How well do first-principles methods describe scheelite-type LaAsO4?

### Lattice constant a
| source | value | notes |
|---|---|---|
| PBEsol | 5.173 Å | calculated |
| HSE06 | 5.182 Å | calculated |
| r2SCAN | 5.19 Å | calculated |
| measured | 5.169 Å | X-ray diffraction |

### Lattice constant c
| source | value | notes |
|---|---|---|
| HSE06 | 11.87 Å | calculated |
| PBEsol | 11.76 Å | calculated |
| r2SCAN | 11.88 Å | calculated |
| measured | 11.861 Å | X-ray diffraction |